Simulation summary

HSE run on cesium manganese telluride Cs2MnTe2 [Ibam], temperature: 300 (remark: without scattering by spins) finished: largest principal value of the lattice thermal conductivity tensor at 300 K (HSE06, phonon BTE) = 0.84 W/(m K), directionally averaged lattice thermal conductivity κL of the isotopically pure crystal at 300 K from the HSE06 phonon BTE = 0.54 W/(m K), phonon thermal conductivity along a at 300 K from the BTE with HSE06 force constants = 0.41 W/(m K), lattice thermal conductivity along the b axis at 300 K from the Boltzmann transport equation with HSE06 = 0.37 W/(m K), c-axis lattice thermal conductivity at 300 K from the Boltzmann transport equation with HSE06 = 0.84 W/(m K)
HSE run on zinc tin niobium oxide ZnSnNb2O8 [C2/c], temperature: 300, grain: 20 finished: largest principal value of the lattice thermal conductivity tensor at 300 K (HSE06, phonon BTE) = 6.16 W/(m K), directionally averaged lattice thermal conductivity κL of the isotopically pure crystal at 300 K from the HSE06 phonon BTE = 4.51 W/(m K), fractional four-phonon scattering rate Γ4/Γ_tot of heat-carrying phonons at 300 K from the HSE06 Boltzmann transport equation (BTE) = 11.1 %, κ-weighted median phonon MFP (HSE06, BTE, 300 K) = 21.6 nm, phonon thermal conductivity along a at 300 K from the BTE with HSE06 force constants = 4.24 W/(m K), lattice thermal conductivity along the b axis at 300 K from the Boltzmann transport equation with HSE06 = 3.09 W/(m K)
HSE run on hexagonal elpasolite Cs2NaGaF6, temperature: 300 finished: largest principal value of the lattice thermal conductivity tensor at 300 K (HSE06, phonon BTE) = 0.93 W/(m K), directionally averaged lattice thermal conductivity κL of the isotopically pure crystal at 300 K from the HSE06 phonon BTE = 0.89 W/(m K), fractional four-phonon scattering rate Γ4/Γ_tot of heat-carrying phonons at 300 K from the HSE06 Boltzmann transport equation (BTE) = 17.0 %, κ-weighted median phonon MFP (HSE06, BTE, 300 K) = 12.2 nm, phonon thermal conductivity along a at 300 K from the BTE with HSE06 force constants = 0.93 W/(m K), lattice thermal conductivity along the b axis at 300 K from the Boltzmann transport equation with HSE06 = 0.93 W/(m K)
HSE run on lanthanum lead oxide La2PbO [R-3m], temperature: 300 (remark: without scattering by electrons; metallic, and in good metals electrons carry most of the heat; the lattice part leaves out scattering by electrons, so may be too high) finished: largest principal value of the lattice thermal conductivity tensor at 300 K (HSE06, phonon BTE) = 2.62 W/(m K), directionally averaged lattice thermal conductivity κL of the isotopically pure crystal at 300 K from the HSE06 phonon BTE = 2.60 W/(m K), phonon thermal conductivity along a at 300 K from the BTE with HSE06 force constants = 2.58 W/(m K), lattice thermal conductivity along the b axis at 300 K from the Boltzmann transport equation with HSE06 = 2.58 W/(m K), c-axis lattice thermal conductivity at 300 K from the Boltzmann transport equation with HSE06 = 2.62 W/(m K)
HSE run on Ge3P4 [P-43m] finished: largest principal value of the lattice thermal conductivity tensor at 300 K (HSE06, phonon BTE) = 24.71 W/(m K)
HSE run on Zn4OSe3 [P-43m] finished: largest principal value of the lattice thermal conductivity tensor at 300 K (HSE06, phonon BTE) = 8.09 W/(m K)
HSE run on Ca2SiO4 [P-3m1] finished: largest principal value of the lattice thermal conductivity tensor at 300 K (HSE06, phonon BTE) = 6.17 W/(m K)
HSE run on La4O4Se2S [Amm2] finished: largest principal value of the lattice thermal conductivity tensor at 300 K (HSE06, phonon BTE) = 5.26 W/(m K)
HSE run on fluoborite (Mg3(BO3)F3) finished: largest principal value of the lattice thermal conductivity tensor at 300 K (HSE06, phonon BTE) = 18.68 W/(m K)
HSE run on LaPr3Al4O12 [R32] finished: largest principal value of the lattice thermal conductivity tensor at 300 K (HSE06, phonon BTE) = 8.82 W/(m K), increase in lattice thermal conductivity on isotopic purification at 300 K (HSE06) = 0.08 %
HSE run on orthorhombic Ca2Si finished: largest principal value of the lattice thermal conductivity tensor at 300 K (HSE06, phonon BTE) = 2.51 W/(m K)
HSE run on cubic Sc2O3 [Ia-3] finished: largest principal value of the lattice thermal conductivity tensor at 300 K (HSE06, phonon BTE) = 14.25 W/(m K), increase in lattice thermal conductivity on isotopic purification at 300 K (HSE06) = 0.26 %
HSE run on MgZn2Se3 [Cc] finished: largest principal value of the lattice thermal conductivity tensor at 300 K (HSE06, phonon BTE) = 12.23 W/(m K)
HSE run on wurtzite AlN [P6_3mc] finished: largest principal value of the lattice thermal conductivity tensor at 300 K (HSE06, phonon BTE) = 351.21 W/(m K)
HSE run on scheelite-type HfGeO4 finished: largest principal value of the lattice thermal conductivity tensor at 300 K (HSE06, phonon BTE) = 13.75 W/(m K), increase in lattice thermal conductivity on isotopic purification at 300 K (HSE06) = 0.96 %
HSE06+D3 run on Bi2GeTe4 [R-3m], temperature: 300 finished: largest principal value of the lattice thermal conductivity tensor at 300 K (HSE06, phonon BTE) = 1.41 W/(m K), directionally averaged lattice thermal conductivity κL of the isotopically pure crystal at 300 K from the HSE06 phonon BTE = 1.24 W/(m K), fractional four-phonon scattering rate Γ4/Γ_tot of heat-carrying phonons at 300 K from the HSE06 Boltzmann transport equation (BTE) = 10.0 %, κ-weighted median phonon MFP (HSE06, BTE, 300 K) = 10.0 nm, phonon thermal conductivity along a at 300 K from the BTE with HSE06 force constants = 1.41 W/(m K), lattice thermal conductivity along the b axis at 300 K from the Boltzmann transport equation with HSE06 = 1.41 W/(m K); vs measured: thermal conductivity = 0.29 W/(m K) (350 K, less the electrons' part, lattice part quoted from Singh and Soni)
HSE run on copper mercury aluminum sulfide CuHg2AlS4 [I-4], temperature: 300 finished: largest principal value of the lattice thermal conductivity tensor at 300 K (HSE06, phonon BTE) = 1.32 W/(m K), directionally averaged lattice thermal conductivity κL of the isotopically pure crystal at 300 K from the HSE06 phonon BTE = 1.31 W/(m K), fractional four-phonon scattering rate Γ4/Γ_tot of heat-carrying phonons at 300 K from the HSE06 Boltzmann transport equation (BTE) = 29.5 %, κ-weighted median phonon MFP (HSE06, BTE, 300 K) = 74.9 nm, phonon thermal conductivity along a at 300 K from the BTE with HSE06 force constants = 1.32 W/(m K), lattice thermal conductivity along the b axis at 300 K from the Boltzmann transport equation with HSE06 = 1.32 W/(m K)
HSE run on yttrium zirconium oxide Y2ZrO5 [Pnma] finished: largest principal value of the lattice thermal conductivity tensor at 300 K (HSE06, phonon BTE) = 7.22 W/(m K)
HSE run on NaP4N7 [C2/c], temperature: 300 finished: largest principal value of the lattice thermal conductivity tensor at 300 K (HSE06, phonon BTE) = 28.78 W/(m K), directionally averaged lattice thermal conductivity κL of the isotopically pure crystal at 300 K from the HSE06 phonon BTE = 18.73 W/(m K), fractional four-phonon scattering rate Γ4/Γ_tot of heat-carrying phonons at 300 K from the HSE06 Boltzmann transport equation (BTE) = 10.1 %, κ-weighted median phonon MFP (HSE06, BTE, 300 K) = 82.0 nm, phonon thermal conductivity along a at 300 K from the BTE with HSE06 force constants = 12.12 W/(m K), lattice thermal conductivity along the b axis at 300 K from the Boltzmann transport equation with HSE06 = 16.49 W/(m K)
HSE run on MgZn2S3 [Cmc21] finished: largest principal value of the lattice thermal conductivity tensor at 300 K (HSE06, phonon BTE) = 16.59 W/(m K)
HSE run on Ca3(BO3)P [P63/mmc], temperature: 300 finished: largest principal value of the lattice thermal conductivity tensor at 300 K (HSE06, phonon BTE) = 3.39 W/(m K), directionally averaged lattice thermal conductivity κL of the isotopically pure crystal at 300 K from the HSE06 phonon BTE = 3.09 W/(m K), fractional four-phonon scattering rate Γ4/Γ_tot of heat-carrying phonons at 300 K from the HSE06 Boltzmann transport equation (BTE) = 11.8 %, κ-weighted median phonon MFP (HSE06, BTE, 300 K) = 14.1 nm, phonon thermal conductivity along a at 300 K from the BTE with HSE06 force constants = 2.87 W/(m K), lattice thermal conductivity along the b axis at 300 K from the Boltzmann transport equation with HSE06 = 2.87 W/(m K)
HSE run on CsPt2Se3 [R-3m] finished: largest principal value of the lattice thermal conductivity tensor at 300 K (HSE06, phonon BTE) = 2.75 W/(m K)
HSE run on magnesium iron gallium oxide MgFeGaO4 [Imma], temperature: 300 (remark: without scattering by spins) finished: largest principal value of the lattice thermal conductivity tensor at 300 K (HSE06, phonon BTE) = 19.86 W/(m K), directionally averaged lattice thermal conductivity κL of the isotopically pure crystal at 300 K from the HSE06 phonon BTE = 19.73 W/(m K), phonon thermal conductivity along a at 300 K from the BTE with HSE06 force constants = 19.36 W/(m K), lattice thermal conductivity along the b axis at 300 K from the Boltzmann transport equation with HSE06 = 19.57 W/(m K), c-axis lattice thermal conductivity at 300 K from the Boltzmann transport equation with HSE06 = 19.86 W/(m K)
HSE run on In3AlO6 [R-3] finished: largest principal value of the lattice thermal conductivity tensor at 300 K (HSE06, phonon BTE) = 12.81 W/(m K)
HSE run on Hf7TiO16 [P1], temperature: 300 finished: largest principal value of the lattice thermal conductivity tensor at 300 K (HSE06, phonon BTE) = 4.04 W/(m K), directionally averaged lattice thermal conductivity κL of the isotopically pure crystal at 300 K from the HSE06 phonon BTE = 3.52 W/(m K), fractional four-phonon scattering rate Γ4/Γ_tot of heat-carrying phonons at 300 K from the HSE06 Boltzmann transport equation (BTE) = 7.0 %, κ-weighted median phonon MFP (HSE06, BTE, 300 K) = 24.3 nm, phonon thermal conductivity along a at 300 K from the BTE with HSE06 force constants = 3.73 W/(m K), lattice thermal conductivity along the b axis at 300 K from the Boltzmann transport equation with HSE06 = 3.69 W/(m K)
HSE run on MgTe [F-43m], temperature: 300 finished: largest principal value of the lattice thermal conductivity tensor at 300 K (HSE06, phonon BTE) = 17.83 W/(m K), directionally averaged lattice thermal conductivity κL of the isotopically pure crystal at 300 K from the HSE06 phonon BTE = 18.78 W/(m K), fractional four-phonon scattering rate Γ4/Γ_tot of heat-carrying phonons at 300 K from the HSE06 Boltzmann transport equation (BTE) = 19.0 %, κ-weighted median phonon MFP (HSE06, BTE, 300 K) = 143.4 nm, phonon thermal conductivity along a at 300 K from the BTE with HSE06 force constants = 17.83 W/(m K), lattice thermal conductivity along the b axis at 300 K from the Boltzmann transport equation with HSE06 = 17.83 W/(m K)
HSE run on Ba3Co(CN)3 [P6_3/m], temperature: 300 finished: largest principal value of the lattice thermal conductivity tensor at 300 K (HSE06, phonon BTE) = 3.41 W/(m K), directionally averaged lattice thermal conductivity κL of the isotopically pure crystal at 300 K from the HSE06 phonon BTE = 2.33 W/(m K), fractional four-phonon scattering rate Γ4/Γ_tot of heat-carrying phonons at 300 K from the HSE06 Boltzmann transport equation (BTE) = 19.0 %, κ-weighted median phonon MFP (HSE06, BTE, 300 K) = 32.6 nm, phonon thermal conductivity along a at 300 K from the BTE with HSE06 force constants = 1.78 W/(m K), lattice thermal conductivity along the b axis at 300 K from the Boltzmann transport equation with HSE06 = 1.78 W/(m K)
HSE run on cadmium aluminum bismuth telluride CdAlBiTe [Pca2_1], temperature: 300 finished: largest principal value of the lattice thermal conductivity tensor at 300 K (HSE06, phonon BTE) = 4.33 W/(m K), directionally averaged lattice thermal conductivity κL of the isotopically pure crystal at 300 K from the HSE06 phonon BTE = 3.86 W/(m K), fractional four-phonon scattering rate Γ4/Γ_tot of heat-carrying phonons at 300 K from the HSE06 Boltzmann transport equation (BTE) = 16.0 %, κ-weighted median phonon MFP (HSE06, BTE, 300 K) = 161.3 nm, phonon thermal conductivity along a at 300 K from the BTE with HSE06 force constants = 3.65 W/(m K), lattice thermal conductivity along the b axis at 300 K from the Boltzmann transport equation with HSE06 = 3.51 W/(m K)
HSE run on silver cadmium gallium telluride AgCdGaTe3 [Cm], temperature: 300 finished: largest principal value of the lattice thermal conductivity tensor at 300 K (HSE06, phonon BTE) = 2.40 W/(m K), directionally averaged lattice thermal conductivity κL of the isotopically pure crystal at 300 K from the HSE06 phonon BTE = 2.26 W/(m K), fractional four-phonon scattering rate Γ4/Γ_tot of heat-carrying phonons at 300 K from the HSE06 Boltzmann transport equation (BTE) = 22.2 %, κ-weighted median phonon MFP (HSE06, BTE, 300 K) = 89.6 nm, phonon thermal conductivity along a at 300 K from the BTE with HSE06 force constants = 2.22 W/(m K), lattice thermal conductivity along the b axis at 300 K from the Boltzmann transport equation with HSE06 = 2.40 W/(m K)
HSE run on A-type La2O3 finished: largest principal value of the lattice thermal conductivity tensor at 300 K (HSE06, phonon BTE) = 3.44 W/(m K)
HSE run on InAlO3 [P63/mmc], temperature: 300 finished: largest principal value of the lattice thermal conductivity tensor at 300 K (HSE06, phonon BTE) = 28.78 W/(m K), directionally averaged lattice thermal conductivity κL of the isotopically pure crystal at 300 K from the HSE06 phonon BTE = 27.40 W/(m K), fractional four-phonon scattering rate Γ4/Γ_tot of heat-carrying phonons at 300 K from the HSE06 Boltzmann transport equation (BTE) = 2.6 %, κ-weighted median phonon MFP (HSE06, BTE, 300 K) = 93.5 nm, phonon thermal conductivity along a at 300 K from the BTE with HSE06 force constants = 28.78 W/(m K), lattice thermal conductivity along the b axis at 300 K from the Boltzmann transport equation with HSE06 = 28.78 W/(m K)
HSE run on La2OSeF2 [R-3m] finished: largest principal value of the lattice thermal conductivity tensor at 300 K (HSE06, phonon BTE) = 3.26 W/(m K)